{"formula": "HfSeTe", "sg": "No. 156", "case": "ε = +3% along [1-100], all other strain components zero", "xc": "DFT-PBE", "theoretical band gap [eV]": 0.0}
{"formula": "CsCNS", "sg": "No. 62", "case": "(001) plane strained biaxially by +0.5%", "xc": "DFT-r2SCAN", "theoretical band gap [eV]": 4.6}
{"formula": "γ-P3N5", "case": "P = 4 GPa", "xc": "HSE06@PBE", "theoretical band gap [eV]": 4.2, "observed": "P3N5 (amorphous): optical gap = 5.1 eV (film, approximate value)"}
{"formula": "BaSrHf2O6", "sg": "Pm", "case": "on the lattice of BaSrTi2O6", "xc": "rev-vdW-DF2+U", "theoretical band gap [eV]": 4.0}
{"formula": "WMoS2Se2", "sg": "No. 156", "case": "(0001) plane strained biaxially by +1.5%", "xc": "rSCAN", "theoretical band gap [eV]": 0.7, "observed": "WMoS2Se2 (alloy, P63/mmc): optical gap = 1.74 eV (nanostructure, UV-Vis absorbance)"}
{"formula": "Hf4ZrC4N", "sg": "No. 160", "xc": "LAK", "theoretical band gap [eV]": 0.0}
{"formula": "Sc2TiS4Cl2", "sg": "No. 139", "xc": "DFT-PBE", "theoretical band gap [eV]": 1.1}
{"formula": "IrCu3N", "sg": "No. 221", "xc": "revPBE", "theoretical band gap [eV]": 0.0}
{"formula": "Mn2NiCuSb2", "sg": "No. 160", "case": "-1.6% [0001] uniaxial strain", "xc": "DFT-PBE", "theoretical band gap [eV]": 0.0}
{"formula": "GeSiC2", "sg": "No. 160", "case": "in the unit cell of SnSiC2", "xc": "PBE0@PBE", "theoretical band gap [eV]": 2.9}
{"formula": "CuAgAl2Se4", "sg": "No. 82", "case": "(001) plane strained biaxially by +2%", "xc": "DFT-r2SCAN", "theoretical band gap [eV]": 1.4}
{"formula": "Hf2ZrTiO8", "sg": "I-42m", "xc": "DFT-HSE06", "theoretical band gap [eV]": 5.0}
{"formula": "Mg3SeTe2", "sg": "Imm2", "case": "+1.5% biaxial strain in the (010) plane", "xc": "LAK", "theoretical band gap [eV]": 2.9}
{"formula": "ScAlN2", "sg": "No. 123", "case": "(100) plane strained biaxially by +1.5%", "xc": "GW (G₀W₀@PBE)", "theoretical band gap [eV]": 1.7}
{"formula": "orthorhombic SiS2", "sg": "No. 72", "case": "-1.5% [010] uniaxial strain", "xc": "DFT-HSE06", "theoretical band gap [eV]": 3.8}
{"formula": "anatase TiO2", "sg": "I41/amd", "case": "-1.5% uniaxial strain along [001]", "xc": "DFT-PBE", "theoretical band gap [eV]": 2.0, "observed": "unstrained TiO2 (anatase, I41/amd): band gap = 3.2 eV (bulk value)"}
{"formula": "cubic SrCl2", "xc": "HSE06@PBE", "theoretical band gap [eV]": 6.7, "observed": "band gap = 7.5 eV (Cl K and L2)"}
{"formula": "SiGe", "sg": "C2/c", "case": "at 2 GPa", "xc": "MS2", "theoretical band gap [eV]": 0.9, "observed": "Si0.5Ge0.5 (alloy, amorphous): optical gap = 1.45 eV (film, hydrogenated a-Si,Ge:H, about 50 at.% Ge, glow discharge, Tauc plot)"}
{"formula": "Al2B3N5", "sg": "Cm", "xc": "DFT-HSE06", "theoretical band gap [eV]": 3.8}
{"formula": "CdSbSe3", "sg": "No. 12", "xc": "revPBE+D3(BJ)", "theoretical band gap [eV]": 0.5}
{"formula": "Pb6OS5", "sg": "C2/m", "xc": "PBE0@PBE", "theoretical band gap [eV]": 1.2}
{"formula": "Cd2HgS3", "sg": "No. 156", "case": "(0001) plane strained biaxially by +1%", "xc": "PBEsol0", "theoretical band gap [eV]": 1.9}
{"formula": "NaLiTa2O6", "sg": "No. 146", "case": "+3% [1-100] uniaxial strain", "xc": "DFT-PBE", "remark": "doubtful: the k-points may have missed a band edge, or a crossing of bands", "theoretical band gap [eV]": 3.3}
{"formula": "SnSiO4", "sg": "No. 65", "case": "(001) plane strained biaxially by +0.5%", "xc": "GLLB-SC", "theoretical band gap [eV]": 4.4}
{"formula": "InGaN2", "sg": "No. 156", "xc": "DFT (LDA)", "theoretical band gap [eV]": 0.3, "observed": "In0.5Ga0.5N (alloy, wurtzite, P63mc): band gap = 1.75 eV (film, 295 K, optical absorption)"}
{"formula": "HfWO5", "sg": "No. 5", "xc": "HSE06@PBE", "theoretical band gap [eV]": 4.3}
{"formula": "AgCuCoSn", "sg": "F-43m", "xc": "LAK", "theoretical band gap [eV]": 0.0}
{"formula": "baddeleyite-type HfO2", "case": "(010) plane strained biaxially by -3%", "xc": "WC", "theoretical band gap [eV]": 3.9, "observed": "unstrained HfO2 (monoclinic, P21/c): band gap = 6.0 eV (approximate)"}
{"formula": "2H-CuAlO2", "xc": "GW (G₀W₀@PBE)", "theoretical band gap [eV]": 3.0}
{"formula": "VCo2NiSi2", "sg": "Pmc21", "case": "+2.4% biaxial strain in the (001) plane, other dimensions held", "xc": "DFT (LDA)", "theoretical band gap [eV]": 0.0}
{"formula": "Pt3Hg", "sg": "No. 221", "case": "(111) plane strained biaxially by +0.8%", "xc": "DFT (LDA)", "theoretical band gap [eV]": 0.0}
{"formula": "Cd2Sc2InGaO8", "sg": "C2/m", "case": "-1% biaxial strain in the (010) plane", "xc": "HSEsol", "theoretical band gap [eV]": 3.2}